Simulation summary

Compound; Space group; System; Method; Remark; ω_max(Γ) [cm-1]; expt.
YInAl2N4; I-4; -; PET-OMAD-S+D3(BJ) (machine-learned potential); without LO-TO splitting; 691; -
In3Ga2Tl2P7; R3m; -; GFN1-xTB (tight binding); without LO-TO splitting; 350; -
magnesium cyanamide (MgCN2); R-3m; -; GGA-PBEsol; without LO-TO splitting; 2117; -
Sr2Mg2Zn2Si3Ge; C2; -; GGA-PBEsol; without LO-TO splitting; 387; -
VCo3S4; P-43m; at the lattice parameters of VCo3Se4; HSE; without LO-TO splitting; 464; -
Gd2Si2O7; C2/m; +0.75% biaxial strain in the (100) plane; GGA-PBEsol; without LO-TO splitting; 1045; -
CdPb2S3; Immm; (001) in-plane biaxial strain of +1.6%; r²SCAN; without LO-TO splitting; 232; -
famatinite (Cu3SbS4); -; +2% strain applied along the [100] axis; AM05; without LO-TO splitting; 305; Cu3SbS4 (I-42m): highest zone-centre phonon = 340 cm⁻¹ (nanostructure, micro-Raman)
Al2B2N2SbAs; Cm; at the lattice parameters of Ga2B2N2SbAs; r²SCAN; without LO-TO splitting; 787; -
NaAgMgSiTe4; I-4; -; HSE; without LO-TO splitting; 360; -
Zr2CoIr3In2; C222; (010) plane strained biaxially by +3%, remaining dimensions unchanged; GGA-PBEsol; without LO-TO splitting; 226; -
Li2O; Pnma; -0.5% uniaxial strain along [010]; r²SCAN; without LO-TO splitting; 689; unstrained Li2O (antifluorite, Fm-3m): highest zone-centre phonon = 520 cm⁻¹ (powder, Raman spectroscopy)